{"compound": "Na2In2GeSe6", "space_group": "Cc", "method": "HSE06", "calculated energy band gap [eV]": 2.4, "measured": "band gap = 2.47 eV (powder, UV-vis-NIR diffuse reflectance)"}
{"compound": "Y5Sn4", "space_group": "Pnma", "system": "(001) surface", "method": "r2SCAN", "vacuum work function [eV]": 3.8}
{"compound": "Hf3Te", "space_group": "P4/nmm", "method": "r2SCAN", "shear modulus μ [GPa]": 31, "modulus of elasticity in tension [GPa]": 77}
{"compound": "NbSi", "space_group": "Cmcm", "method": "r²SCAN+rVV10", "calculated density [g/cm3]": 6.58, "energy relative to competing phases [meV/atom]": 43, "atomisation energy per atom [eV/atom]": 6.42, "D(E_F) [per eV per atom]": 0.51}
{"compound": "CdGa2Se2S2", "space_group": "C2", "method": "r²SCAN+rVV10", "calculated density [g/cm3]": 4.70, "energy relative to competing phases [meV/atom]": 3, "atomisation energy per atom [eV/atom]": 3.49}
{"compound": "Sc17GaMo3O36", "space_group": "P1", "method": "r²SCANh", "heat of formation [eV/atom]": -3.4}
{"compound": "AlGeTe", "space_group": "R-3m", "method": "r2SCAN", "B_0 [GPa]": 23}
{"compound": "ScGeTe3", "space_group": "P21/m", "method": "r²SCAN+rVV10", "E_exfol [meV/Å^2]": 21.0, "exfoliation energy excluding the vdW contribution [meV/Å^2]": 4.8}
{"compound": "Gd3InTa12O36(010)", "space_group": "Cm", "method": "r2SCAN", "ionization energy [eV]": 6.9}
{"compound": "Ti3SnO8", "space_group": "Immm", "method": "r2SCAN", "calculated density [g/cm3]": 4.98, "energy relative to competing phases [meV/atom]": 37, "atomisation energy per atom [eV/atom]": 6.26}
{"compound": "Hf5BN4", "space_group": "I4/m", "method": "r2SCAN", "net spin moment [μ_B/atom]": 0.0}
{"compound": "LiHfON", "space_group": "I41md", "method": "r²SCAN+rVV10", "net spin moment [μ_B/atom]": 0.0}
{"compound": "Ni5GaAl2", "space_group": "Cmmm", "method": "r2SCAN", "volume per atom [A^3/atom]": 11}
{"compound": "HfW15B16(010)", "space_group": "C2", "method": "r2SCAN", "surface energy σ [J/m²]": 2.7}
{"compound": "LiTi2Ir3", "space_group": "P-3m1", "method": "r2SCAN", "net spin moment [μ_B/atom]": 0.0}
{"compound": "Ca3PtN", "space_group": "Pnma", "system": "(010) surface", "method": "r2SCAN", "surface energy σ [J/m²]": 0.8}